Simulation summary

Crystal & Symmetry & Method & Remark & Theoretical E$_{gap}$ [eV] & experimental value \\
\hline
vanadium oxyphosphate & P$\bar{1}$, #2 & HSE06 hybrid DFT & - & 3.56 & - \\
CdAg$_{2}$GeS$_{4}$ & I$\bar{4}$2m, #121 & DD-RSH-CAM with spin-orbit coupling & - & 2.10 & CdAg2GeS4 (orthorhombic): band gap = 2.32 eV \\
WSe$_{3}$Br$_{6}$ & R$\bar{3}$, #148 & r2SCAN+rVV10 & - & 0.60 & - \\
AlNaS$_{2}$ & I$\bar{4}$2d, #122 & DD-RSH-CAM & - & 5.88 & - \\
BiF3 & Pnma & HSE06 hybrid DFT & - & 6.63 & - \\
Cs2RbI3 & P-3m1 & HSEsol & - & 4.66 & - \\
ZnTl$_{2}$Br$_{4}$ & P4$_{2}$/nnm, #134 & DD-r2SCANH with spin-orbit coupling & - & 3.86 & - \\
Na2MgCo3O8 & C2/m & r2SCAN+U & - & 1.73 & - \\
hafnium oxydifluoride & I4$_{1}$22, #98 & HSE06 hybrid DFT & - & 7.22 & - \\
MgH$_{5}$S$_{3}$O$_{11}$F$_{3}$ & P1, #1 & r2SCAN+rVV10 & - & 6.32 & - \\
LiAg2VO4 & I-42m & HSE06 hybrid DFT & - & 2.87 & - \\
FeLiH$_{2}$ & R$\bar{3}$m, #166 & r2SCAN meta-GGA & - & 0.00 & - \\
TlBO2 & P21 & r2SCAN meta-GGA & - & 3.38 & - \\
Li3Mg2TaO6 & Fddd & r2SCANh & - & 5.86 & - \\
2H-tantalum diselenide & - & rev-vdW-DF2 & - & 0.00 & band gap = 0 eV (a metal, no gap) \\
Cu$_{2}$NaSbS$_{4}$ & I$\bar{4}$2m, #121 & HSE06 hybrid DFT & - & 1.39 & - \\
sodium metaphosphate & C2, #5 & HSE06 hybrid DFT & - & 7.09 & - \\
protactinium pentafluoride & I4/m, #87 & HSE06 hybrid DFT & - & 6.57 & - \\
ZnSm$_{2}$BaO$_{5}$ & Pnma, #62 & HSE06 hybrid DFT & 4f levels left out & 4.58 & - \\
SnO2 & Imm2 & DD-RSH-CAM with spin-orbit coupling & - & 3.39 & SnO2 (phase not stated): band gap = 3.6 eV (bulk, approximate) \\
GaNaK$_{2}$H$_{6}$ & Fm$\bar{3}$m, #225 & HSE06 hybrid DFT & - & 2.01 & - \\
NiGaF6 & R-3 & r2SCAN+U & - & 1.70 & - \\
NiPI7 & P63 & r2SCAN meta-GGA & - & 1.21 & - \\
MgPd4P2 & Cmmm & HSE06 hybrid DFT & - & 0.00 & - \\